Simulation summary

Sc<sub>2</sub>NbVGa<sub>4</sub>Sb<sub>4</sub> in C222, #21 by GGA-PBEsol → calculated band gap 0.00 eV
Sr2ZrTiO6 in I4/m, -0.5% uniaxial strain along [001] by AM05 → calculated band gap 2.66 eV
potassium bismuth sulfide in Cmmm, #65, P2/m order with 67% unlike pairs by r²SCAN (remark: doubtful: so small a gap may close between the k-points) → calculated band gap 0.06 eV [lab value: KBiS2 (R-3m): band gap 1.55 eV (powder, diffuse reflectance)]
indium(III) iodide, two-dimensional structure by PBE0@PBE → calculated band gap 3.45 eV
barium zirconium titanium oxide (Ba<sub>2</sub>ZrTiO<sub>6</sub>) in P4/mmm, #123, -0.8% uniaxial strain along [110] by GGA-PBEsol → calculated band gap 1.83 eV [lab value: unstrained Ba2ZrTiO6 (alloy, Pm-3m): band gap 3.3 eV (diffuse reflectance)]
barium strontium niobium oxide (BaSrNb<sub>2</sub>O<sub>6</sub>) in R-3m, #166, on the lattice of BaSrTi2O6 by HSE03 → calculated band gap 0.00 eV
altaite (lead telluride), +1.5% uniaxial strain along [001], other dimensions held by PW91 → calculated band gap 0.79 eV [lab value: unstrained PbTe (rock salt, Fm-3m): band gap 0.32 eV (300 K, earlier experiment)]
gold zinc phosphide (AuZnP<sub>3</sub>) in C2/m, #12 by LDA → calculated band gap 0.00 eV
Ru-Pt-Ag-Al compound Ru2PtAgAl in #107 by BLYP → calculated band gap 0.00 eV
YF3 in Pnma by WC → calculated band gap 7.51 eV
In<sub>4</sub>TeSe<sub>2</sub>S in R3m, #160, -2.25% biaxial strain in the (0001) plane, other dimensions held by PBE+D3(BJ) → calculated band gap 0.34 eV
HfZr3O8 in Amm2 by r²SCAN → calculated band gap 4.68 eV
scandium bismuth iron oxide (ScBi<sub>2</sub>FeO<sub>6</sub>) in R3, #146 by RPBE → calculated band gap 1.03 eV
titanium aluminum gallium oxide (Ti<sub>2</sub>AlGaO<sub>6</sub>) in R3, #146, +3% biaxial strain in the (0001) plane, other dimensions held by GGA-PBEsol → calculated band gap 0.00 eV
intermetallic Cu<sub>2</sub>GaAl<sub>2</sub> in P3m1, #156, at 4 GPa by LDA (VWN) → calculated band gap 0.00 eV
calcium magnesium fluoride (CaMgF<sub>4</sub>) in P4/mmm, #123, +1% biaxial strain in the (100) plane by PBE0@PBE → calculated band gap 9.04 eV
CaCu5-type LaCo5 in P6/mmm, +1.5% biaxial strain in the (0001) plane by GGA-PBE → calculated band gap 0.00 eV
Ti2Si3C5 in R3m, +3% biaxial strain in the (0001) plane by r²SCAN → calculated band gap 1.30 eV
Sb<sub>4</sub>S<sub>3</sub>SeTe<sub>2</sub>, two-dimensional structure, -1.2% uniaxial strain in its plane, at right angles to a shortest lattice vector by HSE06@PBE → calculated band gap 1.15 eV
CsMnI3 in P63/mmc, +3% biaxial strain in the (0001) plane by GGA-PBE → calculated band gap 1.90 eV
zinc indium aluminum oxide (Zn<sub>3</sub>InAlO<sub>6</sub>) in R3m, #160, +1% biaxial strain in the (0001) plane by r²SCAN → calculated band gap 1.86 eV
ScBN2 in P3m1 by r2SCANh → calculated band gap 3.13 eV
ZnAl2SnO6 in P-3m1 by r²SCAN → calculated band gap 0.00 eV
calcium scandium niobium oxide (Ca<sub>2</sub>ScNbO<sub>6</sub>) in Pmm2, #25 by GGA-PBEsol → calculated band gap 2.44 eV